DFT results

| formula | symmetry | system | functional | remark | result | experimental value |
|---|---|---|---|---|---|---|
| monoclinic ReSnSe₂Te₂ | Pm | pressurized to 4.5 GPa | r²SCAN | - | average DOS within approximately ±0.2 eV of the Fermi level 0.402 states/eV per atom | - |
| tetragonal Cu₃Co₃Sb₂ | P4̄m2 | - | r²SCAN | - | magnetic moment per atom 0.54 μB per atom | - |
| Li3Ni3TeO8 | R-3m | -2.4% biaxial strain in the (0001) plane, other dimensions held | SevenNet-0 (machine-learned potential) | - | strain energy per atom 9.118 meV atom⁻¹; avg. in-plane stress (+ = tension) -6.357 GPa | - |
| orthorhombic MoNi₆Ba₄O₁₆ | Fmm2 | - | PBE+U | - | cell length a 14.12 Å; unit-cell edge length b 14.12 Å; unit-cell edge length c 9.997 Å | - |
| orthorhombic Nb₂KRbO₆ | Amm2 | - | HSE06@PBE | - | calculated minimum vertical band gap 3.767 eV | - |
| tetragonal NaRbO | P4/nmm | - | r²SCAN | - | calculated minimum vertical band gap 1.426 eV | - |
| tetragonal NiCo₂Fe₃ | P4/mmm | under biaxial strain of -1.5% in the (001) plane | GGA-PBE | - | cell length a 2.823 Å; unit-cell edge length c 8.612 Å; calculated density 8.327 g/cm³; average nearest-neighbor distance 2.452 Å; shortest center-to-vertex distance in the Co coordination polyhedron 2.446 Å; maximum distance from Co to its first-shell neighbors 2.871 Å | - |
| trigonal ZrGeHf₂O₈ | P3 | pressurized to 8 GPa | GGA-PBE | - | calculated bandgap energy 4.47 eV | - |
| rutile SnO2 | P42/mnm | +3% biaxial strain in the (001) plane, other dimensions held | RPBE | - | strain energy per atom 20.16 meV atom⁻¹; avg. in-plane stress (+ = tension) 7.923 GPa | - |
| Pd3Cu | I4/mmm | - | EAM (force field) | - | V/N 14.1 Å³/atom | - |
| orthorhombic SiGe | Pmna | - | GGA-PBEsol | without LO-TO splitting | ω_max(Γ) 488 cm⁻¹ | Si0.5Ge0.5 (diamond-type random alloy, Fd-3m): highest zone-centre phonon 490 cm⁻¹ (film, 300 K, Raman scattering) |
| orthorhombic NiCoF₄ | Cmmm | sheared by +1.2% between the [001] and [010] axes | GGA-PBE | - | maximum site-projected spin moment 2.623 μ_B; strain energy per atom -30.64 meV atom⁻¹; shear stress component 0.428 GPa | - |
| tetragonal BBiO₄ | I4̄ | - | GGA-PBEsol | - | lowest zone-center optical phonon frequency (negative if imaginary) 160.4 cm⁻¹; orientationally averaged electronic relative permittivity ε_r,∞ 5.667; static refractive index n(0) averaged over directions 2.381 | - |
| hexagonal Sn₆Mn₆Hf | P6/mmm | - | GGA-PBE | - | cell length a 5.396 Å; unit-cell edge length c 8.950 Å | a = 5.449, c = 8.977 Å (300 K, neutron powder diffraction) |
| rhombohedral LaLuO₃ (lanthanum lutetium oxide) | R3̄c | - | revPBE+D3(BJ) | - | directional harmonic mean hole mass ⟨1/m_h*⟩⁻¹ 0.927 mₑ | - |
| orthorhombic AlCuAgPt | Pmmm | under uniaxial strain of +1.2% in the [001] direction | EAM (force field) | doubtful: it relaxed to a cell whose proportions differ from the given one's by over 8% | strain energy per atom 0.653 meV atom⁻¹; longitudinal stress in uniaxial tension (+) or compression (−) 1.208 GPa | - |
| VPtSi | P-62m | - | r²SCAN+rVV10 | not the ground state | average DOS within approximately ±0.2 eV of the Fermi level 0.539 states/eV per atom; spin polarisation of the electronic states near the Fermi level 7.46 %; maximum site-projected spin moment 1.458 μ_B | - |
| rutile zinc fluoride | P4₂/mnm | - | GGA-PBE | - | lowest zone-center optical phonon frequency (negative if imaginary) 71.41 cm⁻¹; orientationally averaged electronic relative permittivity ε_r,∞ 2.567; static refractive index n(0) averaged over directions 1.602 | refractive index 1.497 (rutile, single crystal) |
| monoclinic Hf₅C₃Si₂ | C2/m | pressurized to 3 GPa | DFT-LDA | - | average DOS within approximately ±0.2 eV of the Fermi level 0.254 states/eV per atom | - |
| trigonal MoWSe₄ | P3̄m1 | under biaxial strain of +1.5% in the (0001) plane | PBE+D3(BJ) | - | V/N 20.2 Å³/atom | - |
| orthorhombic Zr₃HfO₈ | Amm2 | - | PBE0@PBE | - | calculated minimum vertical band gap 6.937 eV | - |
| orthorhombic TiZr₂Hf₂N₅ | Immm | under biaxial strain of -3% in the (010) plane | PET-OMat-S (machine-learned potential) | - | V/N 11.0 Å³/atom | - |
| Co2AgCu2 | R-3m | -1.2% biaxial strain in the (0001) plane | GGA-PBE | - | calculated bandgap energy 0.00 eV | - |
| hexagonal Al₂NaP | P6₂22 | - | GGA-PBE | - | V/N 21.3 Å³/atom | - |
| Mo2S2SeTe | P3m1 | +1.5% biaxial strain in the (0001) plane | HSE06@PBE | - | calculated bandgap energy 0.85 eV | - |
| monoclinic SnSiO₄ | P2₁ | under uniaxial strain of -0.75% in the [001] direction | MACE-MPA-0 (machine-learned potential) | - | strain energy per atom 0.126 meV atom⁻¹; longitudinal stress in uniaxial tension (+) or compression (−) -0.274 GPa | - |
| cubic GaAlAu | F4̄3m | - | DFT-LDA | - | average DOS within approximately ±0.2 eV of the Fermi level 0.286 states/eV per atom; average band velocity magnitude at E_F 11.69 10⁵ m/s; G_VRH 31.03 GPa; aggregate Young's modulus Y (VRH) 85.42 GPa; C11 141.1 GPa; C12 102.0 GPa | - |
| rutile NbO2 | P42/mnm | - | r²SCAN | - | average DOS within approximately ±0.2 eV of the Fermi level 0.454 states/eV per atom | - |
| tetragonal AlY₂N₃ | I4/mmm | - | PET-OMat-S (machine-learned potential) | - | V/N 13.2 Å³/atom | - |
| Pd5AuSn2 | Amm2 | at 12 GPa | GGA-PBE | - | calculated bandgap energy 0.00 eV | - |
| orthorhombic ZnCdO₂ | Pmc2₁ | - | GGA-PBEsol | - | V/N 13.9 Å³/atom | - |
| tetragonal HfAl₂SnO₆ | P4/mmm | - | HSE06@PBE | - | calculated bandgap energy 2.69 eV | - |